intermetallic NbRhCu4 (space group F-43m), under an applied pressure of 6 GPa
functional: r2SCAN-L
average DOS within approximately ±0.2 eV of the Fermi level: 0.312 states/eV per atom

intermetallic TaW3 (space group Immm)
functional: PBEsol
average DOS within approximately ±0.2 eV of the Fermi level: 0.372 states/eV per atom
mean Fermi speed: 7.893 10⁵ m/s

Ca2MgSe3 (calcium magnesium selenide) (space group Immm)
functional: MACE-MPA-0 (machine-learned potential)
Voigt–Reuss–Hill shear modulus: 32.56 GPa
VRH Young's modulus: 80.60 GPa
Poisson's ratio (Hill): 0.238
longitudinal wave speed c_L in a polycrystal: 4.984 km s⁻¹
shear sound speed (polycrystalline): 2.924 km s⁻¹
Θ_D (elastic): 330.9 K

Ca6SnSe2S6 (space group Fm-3m)
functional: HSE06
computed band gap: 2.14 eV

Ar (space group P63/mmc), under an applied pressure of 3 GPa
functional: PET-MAD-S 1.6+D3(BJ) (machine-learned potential)
lowest q = 0 optical phonon frequency ν_opt (minus sign if imaginary): 65.88 cm-1

intermetallic Zr4AuAg (space group P4/mmm)
functional: MACE-MPA-0 (machine-learned potential)
lowest q = 0 optical phonon frequency ν_opt (minus sign if imaginary): 62.70 cm-1

BaSr2CaSe3S (space group Pm)
functional: LDA
remark: doubtful: it includes the strain energy of another functional's geometry
enthalpy of mixing ΔH_mix from the P2/m end members BaSr2CaSe4 and BaSr2CaS4: 10.93 meV/atom

SrTiP2O8 (space group P-3)
functional: vdW-DF3-opt1
volume: 12.3 Å3/atom
experimental value: SrTiP2O8 (C2/c): volume = 12.90 Å³/atom (293 K, diffraction)

Hf2NbSe2Te4 (space group P3m1), uniaxial strain ∥ [11-20]: +0.5%
functional: HSE12s
average DOS within approximately ±0.2 eV of the Fermi level: 0.322 states/eV per atom

ordered W0.375Mo0.625 (space group P-4m2)
functional: EAM (force field)
volume: 15.8 Å3/atom

TlAsF6 (space group R-3), +3% biaxial strain in the (11-20) plane
functional: r2SCANh
computed minimum vertical band gap: 6.451 eV

CuCrO2 (copper chromium oxide) (space group Cmcm), under an applied pressure of 4.5 GPa
functional: DD-r2SCANH
net magnetic moment μ: 0.00 μB per atom

WTlOI3Br (space group Cm)
functional: r2SCAN+rVV10
volume: 29.7 Å3/atom

intermetallic Fe6Co4NiPd (space group C2/m)
functional: r2SCAN
remark: doubtful: it relaxed to a cell whose proportions differ from the given one's by over 8%
formation energy from the elements: -0.11 eV per atom

BeZn3S4 (beryllium zinc sulfide) (space group I-42m)
functional: DD-r2SCANH+SOC
computed minimum vertical band gap: 4.600 eV

LaLuCu2O2Se2 (space group P4mm)
functional: HSE06
volume: 17.2 Å3/atom

Rb2YScS4 (rubidium yttrium scandium sulfide) (space group P-3m1)
functional: PET-OMat-S (machine-learned potential)
volume: 26.2 Å3/atom

intermetallic Pt3Au (space group P4/mmm)
functional: HSE06
average DOS within approximately ±0.2 eV of the Fermi level: 0.960 states/eV per atom
mean Fermi speed: 4.558 10⁵ m/s

intermetallic YNiGa2 (space group R-3m)
functional: HSE12
computed band gap: 0.00 eV

HfReS2Te2 (space group P3m1)
functional: r2SCAN+rVV10
volume: 23.7 Å3/atom

Rb2Li2SeTe (space group P4mm)
functional: mBJ
remark: doubtful
m_h* (harmonic average over directions): 1.159 m0

ZrTa2Ru6In3 (space group Cmmm)
functional: AM05
remark: doubtful: it includes the strain energy of another functional's geometry
enthalpy of mixing ΔH_mix from the P4/mmm end members TaRu2In and ZrRu2In: -22.42 meV/atom

CsCu3S2 (cesium copper sulfide) (space group P-3m1)
functional: PBEsol
mean long-wavelength refractive index: 2.318

AlB4N5 (space group I-4m2), uniaxial strain ∥ [110]: -2%
functional: PBEsol
remark: without LO-TO splitting
highest Γ-point phonon frequency: 1201 cm-1

La2CdSi2 (lanthanum cadmium silicide) (space group Immm)
functional: r2SCAN
volume: 25.1 Å3/atom

CdHg2S3 (cadmium mercury sulfide) (space group P3m1)
functional: r2SCAN
remark: doubtful: two programs disagree under PBEsol
c-axis phonon thermal conductivity κ_ph at room temperature: 0.910 W/(m K)

SrAg2PbGe (strontium silver lead germanide) (space group Imm2), same cell size and shape as SrAg2GaGe
functional: HISS
average DOS within approximately ±0.2 eV of the Fermi level: 0.236 states/eV per atom

intermetallic Nb2Ni (space group I4/mcm)
functional: PBEsol
elastic stiffness c33: 332.5 GPa
elastic stiffness c44: 67.59 GPa
ħω_p (directional average): 4.001 eV
in-plane Drude plasma frequency: 3.828 eV
free-carrier plasma energy in the c direction: 4.327 eV
mean ρ_0 × λ over crystal directions: 8.452 10⁻¹⁶ Ω m²

NiAs-type ScTe
functional: r2SCAN
remark: doubtful
mean Fermi speed: 2.994 10⁵ m/s

CsKLi2ZrSe4 (space group P2)
functional: PBEsol
computed band gap: 2.40 eV

Cu2ThBr6 (copper thorium bromide) (space group P-31m)
functional: DD-RSH-CAM
computed minimum vertical band gap: 5.065 eV

Zr6GaGe (zirconium gallium germanide) (space group P-6m2)
functional: PET-OMat-S (machine-learned potential)
remark: doubtful: the cell is unstable against strain in DFT
Voigt–Reuss–Hill shear modulus: 23.67 GPa
VRH Young's modulus: 65.98 GPa
elastic stiffness c11: 126.4 GPa
elastic stiffness c12: 113.6 GPa
elastic stiffness c13: 70.59 GPa
elastic stiffness c33: 170.6 GPa